Computed values

Within r2SCAN+U+rVV10, NiCrOF5 (space group Pc) is found to have a volume of 11 Å3/atom.
Within r2SCAN+U, NiCa4O5 (space group R-3m) is found to have a mass density of 3.92 g/cm3 and a decomposition energy ΔEd (compound minus competing phases) of 40 meV/atom.
Within r²SCAN, AcBO3 (space group Pnma) is found to have a volume of 14 Å3/atom.
Ni2WB2 (space group Cmmm) was studied in r²SCAN, where its E_f equals -0.1 eV/atom.
CsMgTaO4 (space group P-1) was studied in r²SCAN, where its mass density equals 5.77 g/cm3, its decomposition energy ΔEd (compound minus competing phases) equals 42 meV/atom and its atomization energy per atom equals 5.95 eV/atom.
PtPdSi (space group P-62m) was studied in r²SCAN, where its E_f equals -0.7 eV/atom.
Experimentally, TlF (Pma2) has a volume of 21.63 Å³/atom (diffraction). Within r2SCAN+rVV10, thallium monofluoride (space group I4/m) is found to have a volume of 24 Å3/atom.
Within r2SCAN+U, NiCdO2 (space group R-3m) is found to have a mass density of 7.66 g/cm3 and a decomposition energy ΔEd (compound minus competing phases) of 68 meV/atom.
Within a test of r2SCAN+U's magnetic order (no splitting calculated), FeCuLiF6 (space group P4_2nm) is found to have a HSE06-calculated average altermagnetic (AM) splitting of opposite-spin bands of 0.000 eV.
Within r²SCAN, A15 Mo3Pt (space group Pm-3n) is found to have an E_f of -0.1 eV/atom.
Zr2HfSe4S2 (space group P-3m1) was studied in r2SCAN+rVV10, where its calculated band-gap energy equals 0.5 eV.
CuAlSnSe4 (space group P222) was studied in r2SCAN with spin-orbit coupling, where its VBM spin splitting (r2SCAN) equals 13 meV, its valence-band-edge Rashba constant calculated with r²SCAN equals 0.30 eV Å, its r2SCAN share of the spin texture along one axis near the VBM equals 61 %, its overall single-axis fraction of the VBM spin texture (r2SCAN) equals 61 % and its CBM spin splitting (r2SCAN) equals 1 meV.
Within HSE06, La2CsCl7 (space group Cmcm) is found to have a calculated band-gap energy of 5.3 eV.
Within r2SCAN+U, CoKCsO3 (space group P2_1/m) is found to have a mass density of 3.85 g/cm3 and a decomposition energy ΔEd (compound minus competing phases) of 25 meV/atom.
Ga2HfTe4 (space group P63/mmc) was studied in r²SCAN, where its mass density equals 6.12 g/cm3 and its decomposition energy ΔEd (compound minus competing phases) equals 6 meV/atom.
Mo3BaO3N2 (space group Pmna) was studied in r²SCAN, where its magnetization M equals 0.0 μB per atom.